Simulation summary

## (1 0 0) GaIr₂Ta surface (I4/mmm), 8.0 Å film
rMS-RPBEl results
remark: doubtful
density of states within about 0.2 eV of the Fermi level: 0.632 states/eV per atom

## USbTe (P4/nmm)
HSE06 results
density of states within about 0.2 eV of the Fermi level: 0.409 states/eV per atom
spin polarisation near the Fermi level: 49.09 %
largest spin moment on one atom: 2.616 μB
experiment: ordered moment = 1.93 μB (tetragonal P4/nmm, single crystal, for U, magnetization)

## (112̄0) Pd₂HfP₂ surface (P3̄m1), 3.9 Å film
PBEsol results
density of states within about 0.2 eV of the Fermi level: 0.564 states/eV per atom

## CaHg, (110) film, about 10 Å thick, with Mg for the outermost Hg
LDA results
density of states within about 0.2 eV of the Fermi level: 0.812 states/eV per atom

## Co₈Si (I4/mmm)
PBEsol results
density of states within about 0.2 eV of the Fermi level: 1.018 states/eV per atom
spin polarisation near the Fermi level: -54.51 %
shear modulus (Hill average): 111.1 GPa
Young's modulus (Hill average): 288.8 GPa
elastic constant C11: 414.3 GPa
elastic constant C12: 111.1 GPa

## (1 0 0) Ir₅Ru surface (Cmmm), 3.8 Å film
LDA results
density of states within about 0.2 eV of the Fermi level: 1.963 states/eV per atom

## (1 0 0) ZrNi₂Ge₂ surface (I4/mmm), 5.7 Å film
HSE06 results
density of states within about 0.2 eV of the Fermi level: 0.509 states/eV per atom

## AuSn2Bi (R-3m)
PBEsol results
density of states within about 0.2 eV of the Fermi level: 0.503 states/eV per atom
mean Fermi velocity: 9.564 10⁵ m/s

## (1 0 0) Ir₃Y surface (C2/m), 8.6 Å film
HSE06 results
density of states within about 0.2 eV of the Fermi level: 0.624 states/eV per atom

## Nb2WMo (Fm-3m), (110) surface, 9.0 Å film
PBEsol results
density of states within about 0.2 eV of the Fermi level: 0.900 states/eV per atom

## NbNi2Sn (Fm-3m), (110) surface, 10.8 Å film
GAM results
density of states within about 0.2 eV of the Fermi level: 0.607 states/eV per atom

## (112̄0) CuSrAs surface (P6̄m2), 6.2 Å film
LDA results
density of states within about 0.2 eV of the Fermi level: 0.160 states/eV per atom

## RuCaP, (100) slab, about 12 Å thick (on the ordered crystal's own axes)
PBEsol results
density of states within about 0.2 eV of the Fermi level: 0.762 states/eV per atom

## (1 1 0) Bi₄SnSc₅ surface (I4/m), 19.8 Å film
r2SCAN results
density of states within about 0.2 eV of the Fermi level: 0.339 states/eV per atom

## ordered W₀.₅Mo₀.₅Pt₂, (110) slab, about 8 Å thick
HSE12s results
density of states within about 0.2 eV of the Fermi level: 0.619 states/eV per atom

## (0 1 0) Pd₂B surface (Pnnm), 12.7 Å film
HSEsol results
density of states within about 0.2 eV of the Fermi level: 0.232 states/eV per atom

## (1 1 0) CuPt₂Mo surface (P4/mmm), 5.8 Å film
SOGGA results
density of states within about 0.2 eV of the Fermi level: 0.699 states/eV per atom

## TiPtNiZn (I-4m2), (100) surface, 3.8 Å film
PBEsol results
remark: doubtful
density of states within about 0.2 eV of the Fermi level: 0.470 states/eV per atom

## AgMgBaGe₂ (I4̄m2)
HISS+SOC results
density of states within about 0.2 eV of the Fermi level: 0.220 states/eV per atom

## WNiP₂ (P6₃/mmc)
PBEsol results
density of states within about 0.2 eV of the Fermi level: 0.271 states/eV per atom

## (101̄0) CuRh₄Sc₃ surface (R3̄m), 6.4 Å film
rev-vdW-DF2 results
density of states within about 0.2 eV of the Fermi level: 0.558 states/eV per atom

## CaMg4Au2 (P42/mnm), (001) surface, 11.1 Å film
r2SCAN results
remark: doubtful
density of states within about 0.2 eV of the Fermi level: 0.437 states/eV per atom

## Y5Ru4Ni (P4/mmm), (101) surface, 6.6 Å film
r2SCAN results
density of states within about 0.2 eV of the Fermi level: 0.871 states/eV per atom

## ScAlGe (C2/m), (100) surface, 8.2 Å film
PBEsol results
density of states within about 0.2 eV of the Fermi level: 0.521 states/eV per atom

## (1 1 0) Ge₂C surface (I4₁/amd), 11.0 Å film
rMS-RPBEl results
density of states within about 0.2 eV of the Fermi level: 0.260 states/eV per atom

## (0 1 0) Ga₂PtY₂ surface (C2/m), 8.5 Å film
PBEsol results
remark: doubtful: the cells may differ in a second way, such as a distortion that only some of them made, so their differences needn't come from the stated change
density of states within about 0.2 eV of the Fermi level: 0.660 states/eV per atom

## (0 1 0) InPt₂Ca₂ surface (C2/c), 5.6 Å film
PBEsol results
density of states within about 0.2 eV of the Fermi level: 0.434 states/eV per atom

## (1 1 0) ordered Ti₂In₀.₅Ga₀.₅ surface (C2/m), 11.4 Å film
r2SCAN+SOC results
density of states within about 0.2 eV of the Fermi level: 0.965 states/eV per atom

## CuPd₂Ca₂ (Immm)
rev-vdW-DF2 results
density of states within about 0.2 eV of the Fermi level: 0.338 states/eV per atom

## (0001) InPd₃ surface (P6₃/mmc), 6.8 Å film
r2SCAN results
remark: doubtful
density of states within about 0.2 eV of the Fermi level: 0.711 states/eV per atom

## (0 1 0) CoSc₂Si₂ surface (C2/m), 5.9 Å film
r2SCAN results
density of states within about 0.2 eV of the Fermi level: 0.845 states/eV per atom

## (0 0 1) IrBa₂O₄ surface (I4/mmm), 19.8 Å film
LDA results
density of states within about 0.2 eV of the Fermi level: 0.548 states/eV per atom